At the PBEsol level, Ni replacing Zn (Ni_Zn) (14-fold site) in rhombohedral Y2Zn17 (space group R-3m, no. 166) (2.94% Ni-doped) shows an average DOS within approximately ±0.4 eV of the Fermi level of 0.297 states/eV per atom.
At the PBE level, orthorhombic TaWO4 (space group Cmmm, no. 65) shows a length of lattice vector a of 7.042 angstrom, a cell length b of 7.086 angstrom, a lattice parameter c of 2.784 angstrom, a ρ of 10.25 g/cc, a mean nearest-neighbour (NN) spacing of 2.007 angstrom and a smallest interatomic separation of 1.989 angstrom.
At the PBEsol level, a neutral vacancy on the Ni sublattice (V_Ni) in tetragonal NiSb2O4 (space group P4_2/mbc, no. 135) (28 atoms/cell) (remark: not the ground state) shows an average displacement of first-nearest-neighbor atoms away from the defect site of 0.189 angstrom and a maximum host-atom displacement Δr_max of 0.564 angstrom.
At the PBEsol level, monoclinic ordered Mg0.5Zn0.5O(010) surface (space group Cm, no. 8) (8.2 Å thick film) shows a CBM depth below vacuum of 3.63 eV.
At the PBE level, orthorhombic ordered Hf0.5Ti0.5Si2(010) surface (space group Amm2, no. 38) (3.6 Å thick film) (remark: doubtful: it includes the strain energy of another functional's geometry) shows a surface energy of 1.96 J/m^2.
According to PET-OMat-S (machine-learned potential), trigonal InGa5P3As3 (space group P31m, no. 157) has a compression modulus of 62 GPa.
According to r2SCAN+rVV10, trigonal AlBP2 (space group P3m1, no. 156) has a theoretical widest DOS gap near the Fermi level E_F of 0.762 eV and a theoretical energy gap between occupied and unoccupied states of 0.762 eV.
According to PET-OMat-S (machine-learned potential), CsHgSbSe3 (space group Cmc21) has a mean atomic volume of 34.2 A^3/atom.
At the PBEsol level, orthorhombic Al4BSb5(100) surface (space group Imm2, no. 44) (8.4 Å thick film) shows a CBM depth below vacuum of 4.42 eV.
At the LDA level, a free-standing 2D crystal of ordered Sc2Se0.5S2.5 (remark: doubtful) shows a CBM depth below vacuum of 5.58 eV.
At the PBEsol level, rhombohedral CdMgZn4O6 (space group R3, no. 146) shows an electron band mass of 0.16 m₀.
According to PBE0, a neutral vacancy on the Li sublattice (V_Li) in orthorhombic LiC (space group Immm, no. 71) (32 atoms/cell) has a theoretical energy gap between occupied and unoccupied states of 0.000 eV, a net μ_spin per cell of 1 μ_B and a largest atomic spin magnetic moment of 0.104 μ_B.
At the PBE+U level, V substituting for W in Li2WO4 (space group Fd-3m) (1 in 4) shows a net μ_spin per cell of 1 μ_B and a largest atomic spin magnetic moment of 0.214 μ_B.
At the r²SCAN level, Ge replacing In (Ge_In) (site 3 of 3) in monoclinic ordered Ga0.4In0.6As (space group Cm, no. 8) (1 of 9 replaced) shows a length of lattice vector a of 7.284 angstrom, a cell length b of 4.202 angstrom, a lattice parameter c of 17.20 angstrom, a mean distance between the dopant and its 4 nearest neighbours of 2.496 angstrom and a per-atom volume change ΔV/V_0 of -0.435 %.
At the r²SCAN level, Ta substituting for Hf in HfZrC (space group Pmn21) (1 in 8) shows an average DOS within approximately ±0.4 eV of the Fermi level of 0.544 states/eV per atom.
At the r²SCAN level, PtCuAl4 (space group R-3m) shows a mean atomic volume of 16.5 A^3/atom.
At the PBE level, zinc-blende gallium(III) antimonide(110) surface (13.2 Å thick film) shows a CBM depth below vacuum of 4.08 eV. Experiment gives the (110) surface of GaSb (F-43m) an electron affinity of 4.06 eV (single crystal, (110) face, photoelectric threshold minus gap).
At the PBE level, F replacing O (F_O) in orthorhombic Li2PdO2 (space group Immm, no. 71) (1 of 18 replaced) shows a length of lattice vector a of 3.029 angstrom, a cell length b of 3.789 angstrom, a lattice parameter c of 9.353 angstrom, a mean distance between the dopant and its 6 nearest neighbours of 2.103 angstrom and a per-atom volume change ΔV/V_0 of 1.018 %.
According to PBE, RbTiPBr2 (space group P-6m2) has an average DOS within approximately ±0.2 eV of the Fermi level of 0.271 states/eV per atom.
According to PBE, rhombohedral KYS2(11-20) surface (space group R-3m, no. 166) (10.1 Å thick film) has an E_vac − E_VBM of 4.45 eV.
At the PBEsol level, monoclinic copper germanium selenide (Cu2GeSe3) (space group Cc, no. 9) shows a length of lattice vector a of 6.749 angstrom, a cell length b of 11.75 angstrom, a lattice parameter c of 6.799 angstrom, a ρ of 5.702 g/cc, a mean nearest-neighbour (NN) spacing of 2.373 angstrom and a lattice angle β of the conventional cell of 109.3 degrees. In the lab, it shows a = 6.77, b = 11.862, c = 6.771 Å (single crystal, 293 K, single-crystal X-ray diffraction, on the paper's own axes). In the lab, Cu2GeSe3 (tetragonal) shows a density of 5.57 g/cm³ (300 K).
At the rVV10 level, α-elemental tantalum(001) surface (4.9 Å thick film) shows a work function Φ of 4.02 eV. In experiments on it, the work function is 4.15 eV (single crystal, (001) face).
At the revPBE level, a (10-10)-oriented film of tantalum(III) nitride (TaN) (around 8 Å in thickness) shows an average DOS within approximately ±0.2 eV of the Fermi level of 0.366 states/eV per atom.
According to PBEsol, the (110) surface of ZrTiO4 (space group C2/m) (7.4 Å film) has an E_vac − E_VBM of 7.14 eV.